Calculated properties

triclinic Ba2P2S6 (barium hexathiohypodiphosphate) (P-1), spin polarization neglected by r2SCAN+rVV10 -> volume per atom 25.1 Å³/atom [experiment: Ba2P2S6 (P21/c): volume 25.44 Å³/atom (diffraction)]
triclinic Ta4Mg5O15 (P1) by r²SCAN -> volume per atom 11.0 Å³/atom